First-principles data

| Compound | Symmetry | Case | expt. | Functional | Valence band maximum below the vacuum level [eV] |
|---|---|---|---|---|---|
| Y2CrS4(010) surface | Pca21 | outermost layer S (out of YCrS3), subsurface YCrS2 (out of YCrS3) and Y, from the bulk band edges | - | DFT-r2SCAN | 4.8 |
| SrNb2O6 (strontium metaniobate) | C2/m | (20-1)-oriented surface, outermost layer O, subsurface Nb, from the bulk band edges | - | DFT-r2SCAN | 9.6 |
| Cu2GaCrO4(01-11) surface | P-3m1 | outermost layer a half layer of O, subsurface a half layer of CuO, a half layer of Ga, a half layer of CuO, a half layer of O and Cr, from the bulk band edges | - | r2SCAN+U | 5.3 |
| AgGeNbO5(110) surface | C2/c | outermost layer O, subsurface AgGeO, from the bulk band edges | - | DFT-HSE06 | 7.3 |
| ZnMnAl4Se8 | P-4 | (001) surface, ending in half a plane of Al over 2 Se and ZnAl, from the bulk band edges | - | r2SCAN+rVV10 | 7.2 |
| AgCd2GaTe4(101) surface | I-42m | outermost layer a half layer of Ag, subsurface Te, from the bulk band edges | - | r2SCAN+rVV10 | 5.2 |
| pseudowollastonite-type SrGeO3 | C2/c | (10-1) surface, ending in O over Sr, from the bulk band edges | - | DFT-HSE06 | 8.1 |
| Rb2AgVS4(010) surface | Fddd | outermost layer 2 S, subsurface Rb2AgV, from the bulk band edges | - | r2SCAN+rVV10 | 5.3 |
| La2AgF8(110) surface | C2/m | outermost layer F, subsurface LaF, from the bulk band edges | - | DFT-HSE06 | 8.6 |
| antimonselite (diantimony triselenide) | - | (101)-oriented surface, outermost layer Se, subsurface Se, from the bulk band edges | Sb2Se3 (orthorhombic, Pbnm setting, Pnma): ionisation energy 5.13 eV ((100) face, XPS valence band edge and secondary electron cut-off) | DFT-HSE06 | 5.6 |
| α-MnMoO4-type chromium(III) vanadate(001) surface | - | outermost layer O (out of CrO), subsurface V, from the bulk band edges | - | DFT-HSE06 | 8.8 |
| BaZn(CO3)2(0001) surface | R-3 | outermost layer a half layer of Zn, subsurface CO3, from the bulk band edges | - | DFT-HSE06 | 7.6 |